Computed values

formula & space group & measured & functional & remark & result \\
\hline
SnFeAg$_2$S$_4$ & Pm & - & r2SCAN+rVV10 & - & largest atomic moment 3.41 μB; magnetisation 0.00 T; lead of parallel spins over the best other order -408 meV per magnetic atom \\
Cs3NiO2(O2)2 & P-1 & - & r2SCAN+U & - & largest atomic moment 0.79 μB; magnetisation 0.00 T; lead of parallel spins over the best other order -195 meV per magnetic atom \\
PdNiCo$_4$ & Amm2 & - & DFT (r2SCAN) & - & largest atomic moment 2.00 μB; magnetisation 1.42 T; size of the spin polarisation at Fermi level 54 %; lead of parallel spins over the best other order 162 meV per magnetic atom \\
SrYFeO4 & Pmma & - & r2SCAN+U & - & largest atomic moment 3.82 μB; magnetisation 0.00 T; lead of parallel spins over the best other order -300 meV per magnetic atom \\
VTiBa$_2$O$_6$ & P4/mmm & - & DFT (r2SCAN) & - & largest atomic moment 0.84 μB; magnetisation 0.00 T; size of the spin polarisation at Fermi level 0.0 %; lead of parallel spins over the best other order -8 meV per magnetic atom \\
Ir$_4$RhMn$_3$ & Cmmm & - & DFT (r2SCAN) & - & largest atomic moment 3.45 μB; magnetisation 0.27 T; size of the spin polarisation at Fermi level 46 %; lead of parallel spins over the best other order -196 meV per magnetic atom \\
Mn$_2$Ca$_3$P$_2$F$_4$ & I4/mmm & - & DFT (r2SCAN) & - & largest atomic moment 3.59 μB; magnetisation 0.00 T; lead of parallel spins over the best other order -544 meV per magnetic atom \\
Heusler MnRh$_2$Ge & Fm$\bar{3}$m & saturation moment per atom 1.155 μB (saturation magnetisation) & DFT (r2SCAN) & - & largest atomic moment 3.87 μB; magnetisation 1.06 T; size of the spin polarisation at Fermi level 83 %; lead of parallel spins over the best other order 20 meV per magnetic atom \\
tricobalt tellurate & R3 & ordered moment 2.87 μB (for Co, 1.5 K, neutron powder diffraction) & DFT (r2SCAN) & the magnetic order is undecided & largest atomic moment 2.54 μB; magnetisation 0.33 T; lead of parallel spins over the best other order -17 meV per magnetic atom \\
GaMnBi$_2$O$_6$ & Cm & - & r2SCAN+U+rVV10 & the magnetic order is undecided & largest atomic moment 3.31 μB; magnetisation 0.36 T; lead of parallel spins over the best other order 0.0 meV per magnetic atom \\
cubic thallium manganese chloride & - & TlMnCl3 (phase not stated): ordered moment 4.7 μB (for Mn, 4.2 K, neutron diffraction) & r2SCAN+U & - & largest atomic moment 4.45 μB; magnetisation 0.00 T; lead of parallel spins over the best other order -43 meV per magnetic atom \\
Na3Mn2OsH9 & R32 & - & r2SCAN+rVV10 & - & largest atomic moment 3.49 μB; magnetisation 0.00 T; lead of parallel spins over the best other order -94.1 meV per magnetic atom \\